Computed values

Compound & Space group & Theory & G [GPa] & E [GPa] & experiment \\
\hline
Mg3V2O8 & P4332 & r2SCAN+U & 67 & 169 & - \\
monoclinic Y$_{2}$Si$_{2}$O$_{7}$ & P2$_{1}$/m & r2SCAN+rVV10 & 63 & 161 & Y2Si2O7 (C2/m): shear modulus 65 GPa, Young's modulus 170 GPa \\